First-principles data

Experiment gives Rb2SnCl6 (Fm-3m) an optical gap of 4.42 eV (powder, diffuse reflectance). With GW (G0W0 from PBE), we obtain for vacancy-ordered double perovskite Rb2SnCl6 in Fm-3m a calculated smallest direct gap of 5.027 eV.